{"formula": "B4C", "sg": "Cm", "xc": "r2SCAN, at 300 K with vibrations", "volume [Å³/atom]": 7}
{"formula": "matlockite-type strontium fluorochloride", "xc": "AM05", "volume [Å³/atom]": 20, "measured": "volume = 19.74 Å³/atom (diffraction)"}